Simulation summary

At the PET-OMAD-S+D3(BJ) (machine-learned potential) level, monoclinic Mo3S5Se (space group Cm) shows a volume of 16.6 Å³/atom.
At the PBE+D3 level, the (001) surface of MgO (space group Fm-3m) (6.4 Å film) shows an electron affinity of 1.72 eV. In experiments on MgO (rocksalt, Fm-3m), the electron affinity is 0.85 eV (300 K).
According to DFT (PBEsol), monoclinic In4PAsSb2 (space group Pm) has a volume of 30.5 Å³/atom.
According to DFT (PBEsol), a (11-20)-oriented surface of rhombohedral Pb4GeSeTe4 (space group R3m) (film 4.4 angstroms in thickness) has an electron affinity of 3.74 eV.
At the DFT (PBE) level, rhombohedral La2ScAlO6 (space group R-3) shows a calculated band gap of 4.30 eV.
According to DFT (PBEsol), hexagonal Ta3Co3Ge2Si (space group P-62m) has a net moment of 0.12 μB/atom.
At the r2SCAN0 level, substitutional bismuth on the selenium site in trigonal CdBeSeTe (space group P3m1) (1 of 9 replaced) (remark: doubtful) shows a calculated widest gap near the Fermi level of 1.272 eV and a net spin moment of the cell of 1 μB.
According to DFT (PBEsol), a neutral missing cesium atom in tetragonal cesium bifluoride (32-site supercell) has a mean outward shift of the defect site's first shell of neighbours of 0.206 Å and a largest shift of a host atom of 0.296 Å.
According to DFT (PBEsol), a (110)-oriented surface of tetragonal ordered TiGa0.5Al0.5 (space group P4/mmm) (film 4.0 angstroms in thickness) has a work function of 4.04 eV.
According to hybrid DFT (HSE06), orthorhombic PbBr2 (lead bromide) (space group Cmce) (remark: doubtful: a label or description may not fit the structure that was computed) has a calculated smallest direct gap of 3.447 eV. When PbBr2 (Pnma) is measured, the band gap is 4.23 eV (from exciton spectrum).
According to PBE+D3(BJ), a neutral missing phosphorus atom (next to 3 W) in trigonal WMoP2Cl2 (space group P3m1) (24-site supercell) has a mean outward shift of the defect site's first shell of neighbours of -0.016 Å and a largest shift of a host atom of 0.044 Å.
According to PW91, a neutral missing gallium atom in a sheet of GaSe (gallium selenide) (+2% in-plane biaxial strain, 36-atom supercell) has a work function of 5.58 eV.
At the vdW-DF-cx level, hexagonal GeO2 (germanium dioxide) (space group P6422) shows a volume of 16.5 Å³/atom. In the lab, GeO2 (P42/mnm) shows a volume of 9.20 Å³/atom (diffraction).
According to DFT (PBEsol), TaNbW2C4 (space group P3m1) has a density of states within about 0.4 eV of the Fermi level of 0.347 states/eV per atom.
According to DFT (PBE), a (11-20)-oriented surface of rhombohedral HfZrCN (space group R3m) (film 8.2 angstroms in thickness) has a mean distance to the nearest neighbour of 2.202 Å, a distance between the film's outermost nuclei of 6.508 Å and a shortest distance between two atoms of 2.135 Å.
According to DFT (PBEsol), monoclinic Al6As3PSb2 (space group C2) has a hole mass (harmonic mean over directions) of 0.223 m_e, a shear modulus (Hill average) of 35.57 GPa, a Young's modulus (Hill average) of 90.64 GPa, a highest zone-centre vibration of the computed cell of 392.9 cm⁻¹, an energy of mixing from Al3As2Sb and Al3P2Sb in the I-4m2 structure of 1.300 meV/atom and a Poisson's ratio (Hill average) of 0.274.
According to DFT (PBE), Sb substituting for W in WSiO4 (space group I-4m2) (1 in 4) has a net spin moment of the cell of 1 μB.
According to AM05, a neutral missing tungsten atom in tetragonal WRuO4 (space group P-421m) (24-site supercell) has a density of states within about 0.4 eV of the Fermi level of 0.337 states/eV per atom.
According to HSEsol, rock salt yttrium nitride has a calculated band gap of 0.98 eV. When YN (Fm-3m) is measured, the band gap is 1.5 eV.
According to DFT (PBE), a (111)-oriented surface of damiaoite (PtIn2) (film 11.2 angstroms in thickness) has a work function of 3.95 eV.
At the DFT (r2SCAN) level, the (010) surface of NbMo (space group Cmmm) (6.9 Å film) shows a work function of 4.69 eV.
At the PET-OMAD-S (machine-learned potential) level, tetragonal PdAuPb4 (space group I422) (remark: doubtful: the cell and its end members may not have kept one structure) shows an energy of mixing from PdPb2 and AuPb2 in the I4/mcm structure of 3.117 meV/atom.
At the PBEsol+D3(BJ) level, a sheet of alpha-silver(II) fluoride (space group Pbca) (number of layers: 2) shows a work function of 6.93 eV.
At the PET-MAD-S 1.6 (machine-learned potential) level, rhombohedral InGaNAs (space group R3m) shows an energy of formation of 0.10 eV/atom.